{"formula": "Co3Ni2", "sg": "P4/mmm", "xc": "MACE-MPA-0 (machine-learned potential)", "average volume per atom [Å³/atom]": 10.9}
{"formula": "BaCu2SiSe4", "sg": "I222, No. 23", "xc": "hybrid DFT (HSE06)", "calculated energy band gap [eV]": 1.75, "observed": "BaCu2SiSe4 (P3221): band gap = 2.62 eV (powder)"}
{"formula": "iridium monosilicide", "sg": "P6_3/mmc, No. 194", "xc": "HSE03", "electronic DOS in a window of about ±0.2 eV centered on the Fermi energy [states/eV per atom]": 0.293, "average Fermi velocity [10⁵ m/s]": 9.976}
{"formula": "ordered BaS0.2Se0.8", "sg": "Immm, No. 71", "xc": "N12-SX", "calculated lowest direct band-gap energy E_dir [eV]": 3.034}
{"formula": "SrZrSb", "sg": "I4/mmm, No. 139", "xc": "SevenNet-l3i5 (machine-learned potential)", "B0 [GPa]": 42}
{"formula": "RaSnF6", "sg": "R-3, No. 148", "xc": "hybrid DFT (HSE06)", "B0 [GPa]": 23}
{"formula": "ordered Mg0.5Hg0.5O", "sg": "Pmmn, No. 59", "case": "on the lattice of MgCdO2", "xc": "DFT-PBEsol", "electronic DOS in a window of about ±0.2 eV centered on the Fermi energy [states/eV per atom]": 0.082}
{"formula": "L12 Pt3Sn", "sg": "Pm-3m, No. 221", "case": "+3.6% shear strain between [110] and [001]", "xc": "DFT (r2SCAN)", "electronic DOS in a window of about ±0.2 eV centered on the Fermi energy [states/eV per atom]": 0.291, "average Fermi velocity [10⁵ m/s]": 3.131, "energy difference ΔE with respect to the unstrained lattice [meV atom⁻¹]": 4.760, "shear stress [GPa]": 2.676}
{"formula": "platinum monogermanide", "sg": "P6_3/mmc, No. 194", "xc": "LAK", "electronic DOS in a window of about ±0.2 eV centered on the Fermi energy [states/eV per atom]": 0.414, "average Fermi velocity [10⁵ m/s]": 8.327}
{"formula": "Ru4CoPtAl6", "sg": "P4/mmm", "case": "+1% biaxial strain in the (001) plane, other dimensions held", "xc": "AM05", "electronic DOS in a window of about ±0.4 eV centered on the Fermi energy [states/eV per atom]": 0.636}
{"formula": "HfSb", "sg": "P63/mmc", "xc": "PET-OMAD-S (machine-learned potential)", "formation energy [eV/atom]": -0.48}
{"formula": "Co7In", "sg": "Fm-3m, No. 225", "case": "at 2.5 GPa", "xc": "MN15-L", "calculated energy band gap [eV]": 0.00}
{"formula": "Ag4CuIn", "sg": "F-43m, No. 216", "xc": "DFT (LDA)", "average volume per atom [Å³/atom]": 17.5}
{"formula": "In2AlGaSe6", "sg": "P1, No. 1", "xc": "hybrid DFT (HSE06)", "d_max from Se to its first coordination shell [Å]": 2.648}
{"formula": "YPd4Cu2Ga", "sg": "R-3m, No. 166", "xc": "hybrid DFT (HSE06)", "remark": "doubtful: it includes the strain energy of another functional's geometry", "formation energy [eV/atom]": -0.68}
{"formula": "FeCo4Pt", "sg": "P6/mmm", "case": "+3% shear strain between [0001] and [11-20]", "xc": "HISS", "calculated energy band gap [eV]": 0.00}
{"formula": "CaAt2", "sg": "P-3m1", "xc": "r²SCAN+D3(BJ)", "B0 [GPa]": 13}
{"formula": "BaSrB2F10", "sg": "Imm2, No. 44", "xc": "PET-MAD-S 1.6+D3(BJ) (machine-learned potential)", "average volume per atom [Å³/atom]": 12.8}
{"formula": "Sc3Ag3VS8", "sg": "R-3m, No. 166", "xc": "DFT-PBEsol", "remark": "without LO-TO splitting", "highest-frequency Γ mode without LO–TO splitting [cm⁻¹]": 323}
{"formula": "IrNi5", "sg": "P-62m, No. 189", "case": "at 16 GPa", "xc": "DFT-PBEsol", "electronic DOS in a window of about ±0.2 eV centered on the Fermi energy [states/eV per atom]": 1.589, "spin polarisation near the Fermi level [%]": -45.46, "largest atomic spin magnetic moment [Bohr magnetons]": 0.682}
{"formula": "Eu2Zn7Al", "sg": "P-4m2", "xc": "PBEsol+SOC", "remark": "doubtful", "electronic DOS in a window of about ±0.2 eV centered on the Fermi energy [states/eV per atom]": 1.137}
{"formula": "NbMoCo6", "sg": "P4/mmm", "xc": "DFT-PBEsol", "elastic constant C13 [GPa]": 200.7, "elastic constant C33 [GPa]": 353.7, "elastic constant C44 [GPa]": 159.0, "largest atomic spin magnetic moment [Bohr magnetons]": 0.946, "VRH Poisson's ratio": 0.293, "polycrystalline longitudinal sound velocity [km s⁻¹]": 6.516}
{"formula": "Hf4ZrS6Se4", "sg": "P3m1, No. 156", "case": "at 0.5 GPa", "xc": "HSE06+D3", "a [Å]": 3.663, "c [Å]": 30.24, "crystallographic density Dx [g/cm^3]": 6.207, "mean nearest-neighbor separation [Å]": 2.568, "smallest first-neighbour distance of zirconium [Å]": 2.542, "d_max from Zr to its first coordination shell [Å]": 2.672}
{"formula": "CH4N2O", "sg": "P21212", "case": "at 1 GPa", "xc": "DFT (LDA)", "calculated energy band gap [eV]": 5.28}
{"formula": "Cu9AuSn2", "sg": "P4/mmm, No. 123", "xc": "HISS", "electronic DOS in a window of about ±0.4 eV centered on the Fermi energy [states/eV per atom]": 0.211}
{"formula": "Ag2YGaGeO6", "sg": "C2, No. 5", "case": "at 6 GPa", "xc": "DFT-PBEsol", "harmonic mean of the directional hole effective masses [mₑ]": 2.205}
{"formula": "Fe2Pd3", "sg": "Cmcm", "case": "spins up-down-up-down", "xc": "DFT-PBEsol", "mean nearest-neighbor separation [Å]": 2.628}
{"formula": "Ti4CrMoFe2", "sg": "P4/mmm, No. 123", "xc": "DFT (r2SCAN)", "remark": "doubtful: the cells may be in different spin or electronic states, so their differences needn't come from the stated change", "elastic constant C33 [GPa]": 301.8, "elastic constant C44 [GPa]": 69.43}
{"formula": "In3AsSb2", "sg": "Cm", "xc": "hybrid DFT (HSE06)", "remark": "doubtful: it includes the strain energy of another functional's geometry", "formation energy [eV/atom]": 0.00}
{"formula": "ZrSn3Se8", "sg": "P-3m1, No. 164", "xc": "SCAN+rVV10", "formation energy [eV/atom]": -0.60}
{"formula": "HfWN2", "sg": "P-6", "case": "-1.6% biaxial strain in the (10-10) plane", "xc": "DFT-PBEsol", "average volume per atom [Å³/atom]": 11.1}
{"formula": "AgIn3Sb3", "sg": "I4mm, No. 107", "xc": "DFT-PBEsol", "electronic DOS in a window of about ±0.2 eV centered on the Fermi energy [states/eV per atom]": 0.484}